Simulation summary

PET-OMat-S (machine-learned potential) predicts that MgV<sub>2</sub>P<sub>2</sub>O<sub>10</sub> [C2/m] (ε = +2% along [010], all other strain components zero) has an energy difference ΔE with respect to the unstrained lattice of 3.823 meV atom⁻¹ and a uniaxial stress σ (positive in tension) of 4.787 GPa.

PBE0@PBE predicts that KH<sub>2</sub>PO<sub>3</sub>Se [Cm] has a calculated E<sub>gap</sub> of 5.92 eV.

vdW-DF-cx predicts that VNi<sub>2</sub>Al [P4/mmm] has a mean atomic volume of 11.7 Å³/atom.

mTASK predicts that SrV<sub>2</sub>MoO<sub>8</sub> [C2/m] has a maximum spin magnetic moment on a single atom of 1.572 μB.

DFT (PBEsol) predicts that MnSe [P6<sub>3</sub>/mmc] (remark: not the ground state) has a C<sub>12</sub> of 32.16 GPa, a C<sub>13</sub> of 21.47 GPa, a C<sub>33</sub> of 76.88 GPa, a C<sub>44</sub> of 39.09 GPa, a maximum spin magnetic moment on a single atom of 3.583 μB and a Poisson's ratio from the Hill-averaged bulk and shear moduli of 0.208.

EAM (force field) gives Fe<sub>3</sub>CoPdCu [P3m1] a C<sub>44</sub> of 51.02 GPa, a Poisson's ratio from the Hill-averaged bulk and shear moduli of 0.348, a longitudinal acoustic velocity (polycrystalline average) of 5.178 km s⁻¹, an aggregate shear-wave velocity V<sub>S</sub> of 2.498 km s⁻¹ and a θ<sub>D</sub> from elastic constants of 363.2 K.

DFT (r2SCAN) predicts that Cu<sub>4</sub>MgSn [C2/m] (same cell size and shape as Cu<sub>4</sub>ZnSn) has a DOS within ~0.2 eV of E<sub>F</sub> of 0.233 states/eV per atom.

BLYP gives La<sub>2</sub>Ir<sub>3</sub>RhGe<sub>4</sub> [P-4m2] (external pressure of 10 GPa) (remark: doubtful: the k-mesh, or the interpolation on it, may be too coarse) a DOS within ~0.2 eV of E<sub>F</sub> of 0.546 states/eV per atom.

Measurements on unstrained SiO2 (P42/mnm) find an optical gap of 8.75 eV (single crystal, 290 K, optical absorption threshold). DD-r²SCANH predicts that beta-cristobalite SiO<sub>2</sub> [I-42d] ((100)-plane biaxial strain: +1.2%) has a calculated smallest valence-to-conduction band gap at the same k-point of 10.47 eV.

DFT (PBEsol) predicts that NbW7 [P4/mmm] (at 8 GPa) has a calculated E<sub>gap</sub> of 0.00 eV.

DFT (PBEsol) predicts that USbTe [P4/nmm] has a bulk modulus B of 74 GPa.

MACE-MPA-0 (machine-learned potential) predicts that Cr8Ru [I4/mmm] has a VRH shear modulus G of 114.2 GPa, a Young's modulus (Voigt–Reuss–Hill average) of 287.6 GPa, a C<sub>11</sub> of 376.1 GPa, a C<sub>12</sub> of 113.5 GPa, a C<sub>13</sub> of 105.9 GPa and a C<sub>33</sub> of 391.1 GPa.